First-principles data

Crystal  Symmetry  Case  Functional  Remark  Result  measured
Co2Pd2Cu  I4mm  -  EAM (force field)  -  C44 82.20 GPa; Poisson's ratio ν_H in the Hill approximation 0.353; polycrystalline longitudinal sound velocity 4.810 km s⁻¹; transverse wave speed c_T in a polycrystalline solid 2.293 km s⁻¹; elastic Debye temperature θ_D 327.4 K  -
ScPtCuGa  F-43m  -  rVV10  -  average DOS within approximately ±0.2 eV of the Fermi level 0.485 states/eV per atom; ⟨v_F⟩ 5.562 10⁵ m/s  -
C2F6Br5SeTa  Cmc21  -  rVV10  -  calculated VBM–CBM gap 2.0 eV  -
SrNbPS2  P4/mmm  -  MS-PBEl  -  average DOS within approximately ±0.2 eV of the Fermi level 0.333 states/eV per atom  -
In2Al3PAs4  Imm2  +1% biaxial strain in the (001) plane  WC  -  volume per atom 25 Å^3/atom  -
PdNiIn2Bi  P3m1  +2.25% biaxial strain in the (10-10) plane  WC  -  average DOS within approximately ±0.2 eV of the Fermi level 0.488 states/eV per atom  -
AuCl3  P21/c  +2% biaxial strain in the (001) plane  HSE06@PBE  -  calculated VBM–CBM gap 2.5 eV  -
AuTlCl4  C2/m  -  mTASK  -  calculated lowest direct bandgap 2.072 eV  -
Hg2MgSTe2  I-4m2  -1% biaxial strain in the (110) plane  GGA-PBEsol  -  total energy per atom referenced to zero strain 0.744 meV/atom; mean biaxial stress (tension positive) -0.380 GPa  -
NbMoWReSe8  Pmm2  -0.75% biaxial strain in the (010) plane  r²SCAN  -  average DOS within approximately ±0.4 eV of the Fermi level 0.407 states/eV per atom  -
Ir2PtNi  P4/mmm  -  r²SCAN  -  enthalpy of formation 0.1 eV per atom  -
HgBe2Te3  Imm2  -  GGA-PBEsol  -  lowest optical-branch frequency at the BZ center (negative for an imaginary mode) 38.83 cm⁻¹; average ε_∞ 9.563; orientationally averaged refractive index in the long-wavelength limit 3.092  -
Ru5Pd2Si2Ge2  P3m1  -  r²SCAN  -  average DOS within approximately ±0.4 eV of the Fermi level 0.625 states/eV per atom  -
TiS  P-6m2  +1.6% biaxial strain in the (11-20) plane  r²SCAN  -  lattice parameter a 3.298 angstrom; c lattice constant 3.268 angstrom; mass density 4.370 g/cc; mean distance to the closest neighbouring atom 2.494 angstrom; min. Ti–1NN distance 2.494 angstrom; maximum first-shell Ti–neighbour separation r_max 2.510 angstrom  unstrained TiS (P-6m2): a = 3.287, c = 3.21 Å (powder); unstrained TiS (P63/mmc): density = 4.46 g/cm³
Mg2NaAlTe4  I-42m  -  HSE06  -  calculated lowest direct bandgap 3.056 eV; hole effective mass (harmonic mean over directions) 0.485 m_e  -
cubic NiO  -  -0.8% biaxial strain in the (001) plane  WC  not the ground state  calculated VBM–CBM gap 0.0 eV  unstrained NiO (rocksalt, Fm-3m): band gap = 4.2 eV
CrCo4  I4/m  -  rMS-RPBEl  doubtful  net magnetic moment μ 1.0 μB/atom  -
C28H30O2S2  P-1  at 1 GPa  rVV10  -  lowest optical-branch frequency at the BZ center (negative for an imaginary mode) 43.67 cm⁻¹  -
Ga5Al3Te3Se5  P3m1  at 1 GPa  HSE06+D3  -  volume per atom 26 Å^3/atom  -
Ni3Li3Ga2  Pmmm  -  GGA-PBEsol  -  lowest optical-branch frequency at the BZ center (negative for an imaginary mode) 133.8 cm⁻¹  -
PuSi  Pm-3m  -  GAM  -  net magnetic moment μ 2.8 μB/atom  PuSi (Pnma): saturation moment per atom = 0.165 μB (saturation magnetisation)
PtAu5  P-62m  -2% uniaxial strain along [1-100]  GGA-PBEsol  -  calculated VBM–CBM gap 0.0 eV  -
Pd2CuSn  Fm-3m  -  LDA  without LO-TO splitting  maximum zone-center phonon frequency (no LO-TO splitting) 187 cm⁻¹  -
ScNbRuIn  P4mm  +1.6% uniaxial strain along [100], other dimensions held  LAK  -  average DOS within approximately ±0.2 eV of the Fermi level 0.733 states/eV per atom; ⟨v_F⟩ 2.566 10⁵ m/s  -
SrZnBiSb  I4/mmm  -  r²SCAN+SOC  -  calculated VBM–CBM gap 0.0 eV  -
CoNiSn2  P21/m  -  HSE06  -  volume per atom 16 Å^3/atom  -
Na2ScBiSe2S2  P2/m  -  GGA-PBEsol  -  hole effective mass (harmonic mean over directions) 0.398 m_e; median photon energy of the optical transitions 4.103 eV  -
KAsS3  Immm  -  PBEsol+D3(BJ)  -  calculated lowest direct bandgap 1.333 eV  -
MgBe3Se4  P-43m  -3% biaxial strain in the (001) plane  TASK  -  hole effective mass (harmonic mean over directions) 0.495 m_e  -
RbKS5  Cm  on the lattice of RbKSe5  LDA  -  hole effective mass (harmonic mean over directions) 0.889 m_e  -
MnNiPt6  I4/mmm  -  r²SCAN  -  mass density 18.23 g/cc; mean distance to the closest neighbouring atom 2.683 angstrom; lattice parameter a 3.875 angstrom; c lattice constant 15.58 angstrom; mean distance between the manganese site and the 12 closest atoms 2.689 angstrom  -
Ti4NbCu3  P4/mmm  -  r²SCAN  -  enthalpy of formation 0.0 eV per atom  -